1. rock-salt LaSe: DFT-LDA density 6.775 g/cm³, mean distance to the nearest neighbour 2.989 Å, lattice constant a 5.978 Å, mean distance from the Se site to its 6 nearest neighbours 2.989 Å; vs measured: a = 6.067 Å (NaCl type (B1), powder, synchrotron x-ray diffraction)
2. tetragonal SnWO5 (space group I4mm): DFT (PBE) density 4.747 g/cm³, mean distance to the nearest neighbour 1.872 Å, lattice constant a 5.341 Å, lattice constant c 9.383 Å, mean distance from the Sn site to its 5 nearest neighbours 2.006 Å